Mg$_{2}$Hg$_{2}$CdS$_{4}$Se (Imm2, orthorhombic) by r2SCAN-L (remark: doubtful: it includes the strain energy of another functional's geometry) => enthalpy of formation -0.73 eV per atom
RhMo (110) surface (P4/mmm, tetragonal), 11.5 Å film by r2SCAN+SOC => mean density of states in a window of roughly ±0.2 eV centred on E$_{F}$ 0.823 states/eV per atom
Ga2Te4Se (C2/m) by SCAN+rVV10 (remark: doubtful: the cell isn't fully relaxed) => volume 30.4 Å^3/atom
Pd$_{3}$Te$_{4}$ (10-11) surface (R-3m, rhombohedral), 10.5 Å film by PBEsol => mean density of states in a window of roughly ±0.2 eV centred on E$_{F}$ 0.687 states/eV per atom
Ni4Al, (001) film, about 7 Å thick by PBEsol (remark: doubtful: a missing or small moment may come from starting with too little spin, or none) => mean density of states in a window of roughly ±0.2 eV centred on E$_{F}$ 1.622 states/eV per atom
Ta$_{3}$Zr$_{2}$Si$_{4}$ (010) surface (P2$_{1}$/c, monoclinic), 3.4 Å film by vdW-DF3-opt1 => mean density of states in a window of roughly ±0.2 eV centred on E$_{F}$ 0.827 states/eV per atom
GaCoZr$_{4}$ (P4/mcc, tetragonal) by PET-OMat-S (machine-learned potential) => lowest q = 0 optical phonon frequency ν$_{opt}$ (minus sign if imaginary) 81.89 1/cm
BaSr2CaS4 (Cmmm) by GAM => hole effective mass (harmonic mean over directions) 0.612 m0, G$_{H}$ 30.44 GPa, aggregate Young's modulus Y (VRH) 75.06 GPa, max. Γ phonon freq. (computed cell) 244.6 1/cm, E$_{mix}$ (ref. Sr$_{3}$CaS$_{4}$ and Ba$_{3}$CaS$_{4}$, both Cmmm) -0.471 meV/atom, ν$_{H}$ 0.233
FeRuP$_{4}$ (110) surface (P2/m, monoclinic), 9.7 Å film by PBEsol => specific surface energy 1.73 J/m2
AuMoV$_{2}$ (110) surface (P4/mmm, tetragonal), 4.4 Å film by PET-OMat-S (machine-learned potential) => specific surface energy 1.81 J/m2
CuAu$_{3}$Ba$_{2}$As$_{4}$ (C222, orthorhombic), substitutional silver on the gold site (AgAu) (5-fold site), 1 in 9 by PBEsol => mean density of states in a window of roughly ±0.4 eV centred on E$_{F}$ 0.357 states/eV per atom
Sc$_{3}$ZnMg$_{5}$As$_{6}$ (R3, rhombohedral) by HSE06 => mean density of states in a window of roughly ±0.4 eV centred on E$_{F}$ 0.302 states/eV per atom
GeSiCSn (I2$_{1}$2$_{1}$2$_{1}$, orthorhombic), substitutional boron on the carbon site (BC), 1 in 8 by r2SCAN (remark: doubtful) => substitution energy E$_{sub}$ -0.23 eV
InAu$_{4}$Sb (P2/c, monoclinic) by HSE06 => mean density of states in a window of roughly ±0.4 eV centred on E$_{F}$ 0.287 states/eV per atom
Ga$_{3}$ZnCo$_{4}$ (P4/mmm, tetragonal) by PET-OMat-S (machine-learned potential) => lowest q = 0 optical phonon frequency ν$_{opt}$ (minus sign if imaginary) 96.37 1/cm
Al$_{4}$GaP$_{2}$As$_{3}$ (Cm, monoclinic), substitutional germanium on the aluminum site (GeAl) (site 3 of 4), 1 in 12 by r2SCAN => substitution energy E$_{sub}$ 2.28 eV
super-Cmcm InSb, substitutional tellurium on the indium site (TeIn) (site 2 of 2), 1 in 12 by HSE06 (remark: doubtful: it includes the strain energy of another functional's geometry) => substitution energy E$_{sub}$ 0.50 eV
Ge$_{5}$S$_{2}$SeTe$_{2}$ (010) surface (Cm, monoclinic), 5.9 Å film by WC (remark: doubtful: it includes the strain energy of another functional's geometry) => specific surface energy 0.48 J/m2
Sn$_{2}$ZrHfS$_{8}$, film, in (100) orientation,, about 12 Å thick by HISS => ionization potential 6.94 eV
V$_{2}$PtTe$_{6}$ (C2/m, monoclinic) by PBEsol+DMFT => highest long-lived on-site d-electron moment in the paramagnetic (PM) phase 1.457 μ_B, largest instantaneous d-shell magnetic moment 2.297 μ_B, quasiparticle mass enhancement 2.524
La$_{8}$Sb$_{2}$Te$_{4}$SeS (C2/m, monoclinic) by LDA (remark: doubtful: it includes the strain energy of another functional's geometry) => E$_{mix}$ (ref. La$_{4}$SbTe$_{2}$Se and La$_{4}$SbTe$_{2}$S, both P2/m) 0.200 meV/atom
clinopyroxene MgGeO3 (C2/c), Ni substituting for Mg (site 1 of 2), 1 in 8 by HSE06 => calculated largest energy gap near the Fermi level 4.379 eV, calculated electronic gap between occupied and empty levels 4.379 eV, net spin magnetic moment per cell 2 μ_B, highest spin moment of any atom 1.754 μ_B [measured: undoped MgGeO3 (Pbca): optical gap 5.68 eV (polycrystal, 295 K, diffuse reflectance)]
PdFe$_{2}$Nb (P4/mmm, tetragonal), neutral antisite niobium on the iron sublattice (NbFe), 32-atom cell by BEEF-vdW => mean density of states in a window of roughly ±0.4 eV centred on E$_{F}$ 0.897 states/eV per atom, spin polarization near the Fermi level -53.55 %, net spin magnetic moment per cell 22.03 μ_B, highest spin moment of any atom 2.076 μ_B
Zn$_{2}$HgMgS$_{4}$ (I-42m, tetragonal) by r2SCAN => calculated largest energy gap near the Fermi level 2.064 eV, calculated electronic gap between occupied and empty levels 2.064 eV
TlCaSbCl$_{6}$ (11-20) surface (P312, trigonal), 10.5 Å film by HSE06 => mean nearest-neighbor separation 2.636 Å, film thickness t from the outermost nuclear positions 9.764 Å, minimum interatomic distance 2.445 Å
RhNb (110) surface (Pmma, orthorhombic), 5.1 Å film by HSEsol => electron work function 4.08 eV
Sn$_{4}$S$_{3}$Se$_{4}$Te (R3m, rhombohedral), neutral antisite tellurium on the tin sublattice (TeSn) (next to 3 S and 3 Se), 24-atom cell, from the pure elements by r2SCAN => formation enthalpy 1.58 eV
Al$_{2}$CaSiO$_{6}$ (Cc, monoclinic), substitutional germanium on the silicon site (GeSi), 1 in 4 by HSE06 (remark: doubtful: the cell isn't fully relaxed) => calculated largest energy gap near the Fermi level 6.203 eV, calculated electronic gap between occupied and empty levels 6.203 eV
Ba7In3O2 (P2/m), La substituting for Ba (site 3 of 4), 1 in 14 by mBEEF (remark: doubtful: it includes the strain energy of another functional's geometry) => substitution energy E$_{sub}$ -0.29 eV
Ga$_{2}$AuAg$_{7}$Sb (Cm, monoclinic) by PBEsol (remark: doubtful) => E$_{mix}$ (ref. Au$_{8}$Ga$_{2}$Sb and Ag$_{8}$Ga$_{2}$Sb, both C2/m) -10.98 meV/atom
TlBaSb (11-20) surface (P6$_{3}$mc, hexagonal), 9.7 Å film by r2SCAN => calculated direct gap E$_{g}$,dir 1.029 eV
NbLaSi$_{3}$ (P6$_{3}$/mmc, hexagonal), substitutional strontium on the lanthanum site (SrLa), 1 in 6 by HISS => mean density of states in a window of roughly ±0.4 eV centred on E$_{F}$ 0.317 states/eV per atom